Task: estimate the GGA-PBE result for As$_2$In$_3$Sb (Imm2) (remark: doubtful: it includes the strain energy of another functional's geometry).
Answer: E$_f$ -0.2 eV per atom

Experiment gives Hg2I2 (I4/mmm) a formation enthalpy of -121 kJ/mol (298 K).
Q: What does DFT-LDA give for mercurous iodide (P6$_3$mc) (remark: doubtful: it includes the strain energy of another functional's geometry)?
A: The E$_f$ is -0.2 eV per atom.

Q: What does GFN1-xTB (tight binding) give for NbReS$_8$W$_2$ (Pmm2) (remark: doubtful: it relaxed to a cell whose proportions differ from the given one's by over 8%)?
A: The lowest zone-center optical phonon frequency (negative if imaginary) is 21.60 cm^-1.

Task: estimate the rSCAN result for MgZn4S3Se2 (R3m) (-0.8% biaxial strain in the (0001) plane).
Answer: electron effective mass 0.19 m0

Task: estimate the GGA-PBE result for GeN$_8$Si$_4$Sn (Pm) (biaxial ε$_∥$ = -1.5%, (001) plane).
Answer: energy relative to the unstrained structure 5.703 meV/atom and mean biaxial stress (tension positive) -5.014 GPa

As measured, CuBr (F-43m) has a formation enthalpy of -105.6 kJ/mol (powder, 298.15 K, HBr solution calorimetry).
Task: estimate the PET-MAD-S 1.6+D3(BJ) (machine-learned potential) result for zinc blende copper(I) bromide (relaxed from I$\bar{4}$m2).
Answer: E$_f$ -0.4 eV per atom

Q: What does r²SCAN give for IrO$_8$TaTi$_2$ (Pmmm)?
A: The E$_f$ is -2.7 eV per atom.

In experiments on unstrained Ga2O3 (α (corundum), R-3c), the smallest direct gap is 5.3 eV.
Q: What does HSE06@PBE give for alpha-gallium oxide (R$\bar{3}$c) (biaxial ε$_∥$ = +1.5%, (0001) plane)?
A: The theoretical smallest valence-to-conduction band gap at the same k-point is 4.222 eV.

Task: estimate the GGA-PBE result for AgSbSeTe (P3m1) (biaxial ε$_∥$ = +2%, (0001) plane).
Answer: strain component in the direction normal to (0001) -2.012 %

Q: What does r²SCAN give for GeO$_8$Zr$_3$ (Immm) (remark: doubtful: it includes the strain energy of another functional's geometry)?
A: The E$_f$ is -3.2 eV per atom.

In the lab, Rb2S (Fm-3m) shows a formation enthalpy of -365 kJ/mol (298 K).
Task: estimate the rSCAN result for cubic rubidium sulfide (remark: doubtful: it includes the strain energy of another functional's geometry).
Answer: E$_f$ -1.2 eV per atom

Experiment gives unstrained HfO2 (P21/c) a volume of 11.53 Å³/atom (diffraction).
Task: estimate the GGA-PBE result for anatase hafnium oxide (biaxial ε$_∥$ = -1%, (001) plane).
Answer: volume per atom 14 Å3/atom